Rb2Li2ZnCdSe4 (space group C222) / PET-OMAD-S (machine-learned potential) / bulk modulus: 25 GPa
NbWPtAl3 (space group R3m) / HSE / bulk modulus: 199 GPa
CoAuSn6 (space group R-3) / r²SCAN / bulk modulus: 67 GPa
rock-salt GeSe (space group Fm-3m) / r²SCAN+rVV10 / bulk modulus: 67 GPa [experiment: GeSe (Pnma): bulk modulus = 37.9 GPa]
Zr5Fe4Rh (space group P4/mmm) / MACE-MPA-0 (machine-learned potential) / bulk modulus: 133 GPa
Pd3Pt3AlIn (space group C2/m) / optB88-vdW / bulk modulus: 181 GPa
In2CrAlO6 (space group R3) / GGA-PBEsol / bulk modulus: 185 GPa
Mg2PdO4 (space group Cmmm) / MACE-MPA-0 (machine-learned potential) / bulk modulus: 103 GPa
Na2LaSbS4 (space group P2/m) / r²SCAN / bulk modulus: 44 GPa
ordered AlAs0.25Sb0.75 (space group I-42m) / GGA-PBEsol / bulk modulus: 58 GPa
K2Mg2AsSb (space group P4mm) / r²SCAN / bulk modulus: 27 GPa
PtPd6Au2 (space group C2/m) / MACE-MPA-0 (machine-learned potential) / bulk modulus: 155 GPa